Computed values

Formula; Space group; System; Functional; Remark; Result; experiment
AgCo₂; I4/mmm; (110) face, thickness t = 5.7 Å; DFT (PBEsol); -; surface energy 1.88 J/m²; -
D022 Al₃V; -; neutral N in an interstitial position, 36-site supercell; DFT (PBE); -; density of states within about 0.4 eV of the Fermi level 0.355 states/eV per atom; -
Co2NiSi6; I4/mmm; -; DFT (PBE); -; volume 12.9 Å³ per atom; -
Cd₂STe; P3m1; (112̄0) face, thickness t = 6.5 Å; PET-OMAD-S (machine-learned potential); -; surface energy 0.25 J/m²; -
FeRu3; P63/mmc; (0001) surface, 6.2 Å film; DFT (PBEsol); doubtful; surface energy 2.97 J/m²; -
Ti₂ZrHfO₈; P2; neutral Zr-on-Ti antisite defect (site 2 of 2), 24-atom supercell, referenced to the pure elements; WC; doubtful: it includes the strain energy of another functional's geometry; defect formation energy -0.99 eV; -
Nb₄CaSrBa₂O₁₂; I4/mmm; -; MS2; -; calculated band gap 0.00 eV; -
CdHgS2; Pca21; -; PET-OMat-S+D3(BJ) (machine-learned potential); -; volume 25.6 Å³ per atom; -
Co₂FeB; Pnma; -; DFT (PBEsol); -; "lattice constant a 5.194 Å; lattice constant b 6.488 Å; lattice constant c 4.348 Å"; -
Mo₄S₃Se₃Te₂; P3m1; Sb at the Mo position (site 2 of 4), x_Sb = 8.33%; rev-vdW-DF2; doubtful; "net spin moment of the cell 0.114 μB; largest spin moment on one atom 0.040 μB"; -
Ge₃Si; P3m1; neutral Si-on-Ge antisite defect (next to 3 Ge and 1 Si), 36-atom host supercell, Ge-rich regime; DFT (PBE); -; defect formation energy -0.13 eV; -
monoclinic GaAlO₃; -; (100) face, thickness t = 17.7 Å; DFT (PBE); -; electron affinity 3.76 eV; -
anatase-type ZrO2; I41/amd; (110) surface, 7.0 Å film; DFT (PBE); doubtful: it includes the strain energy of another functional's geometry; surface energy 1.57 J/m²; ZrO2 (amorphous): mean surface energy = 0.7 J/m² (surface enthalpy, derived from experimental data)
Sn₂S₂TeSe; -; ultrathin sheet; DFT (PBEsol); doubtful: the cell and its end members may not have kept one structure; energy of mixing from SnSSe and SnSTe as such sheets 4.083 meV/atom; -
Al4Sb3As; P-43m; -; SevenNet-0 (machine-learned potential); -; "shear modulus (Hill average) 19.95 GPa; Young's modulus (Hill average) 53.13 GPa; highest zone-centre vibration of the computed cell 315.0 cm⁻¹; energy of mixing from AlAs and AlSb in the F-43m structure 13.26 meV/atom"; -
CoAs; Pnma; (001) face, thickness t = 8.8 Å; DFT-LDA; doubtful: it includes the strain energy of another functional's geometry; surface energy 1.62 J/m²; -
Nb₃AsP₂; Imm2; -; PET-OMat-S (machine-learned potential); -; bulk modulus 175 GPa; -
Mo₂W; Fmmm; (001) face, thickness t = 19.9 Å; DFT (r2SCAN); -; density of states within about 0.2 eV of the Fermi level 0.636 states/eV per atom; -
ZrN; P6₃/mmc; -; MACE-MPA-0 (machine-learned potential); -; volume 12.3 Å³ per atom; ZrN (Fm-3m): volume = 11.99 Å³/atom (diffraction)
AlGa₃N₃As; P3m1; neutral Al-on-Ga antisite defect (site 1 of 6), 48-site supercell; DFT (PBEsol); -; "mean outward shift of the defect site's first shell of neighbours -0.056 Å; largest shift of a host atom 0.060 Å"; -
In₂SeS; P6₃mc; ultrathin sheet, 1L nanosheet; r2SCAN+D3(BJ); -; calculated band gap 2.13 eV; -
CeB₆; Pm3̄m; (111) face, thickness t = 4.7 Å; DFT (PBEsol); -; surface energy 1.89 J/m²; -
hcp Y; P6₃/mmc; (101̄0) face, thickness t = 9.3 Å; MEAM (force field); -; surface energy 1.59 J/m²; -
WAlBi; I4mm; neutral Bi-on-W antisite, 27-atom cell, from the pure elements; AM05; doubtful: it includes the strain energy of another functional's geometry; defect formation energy 1.82 eV; -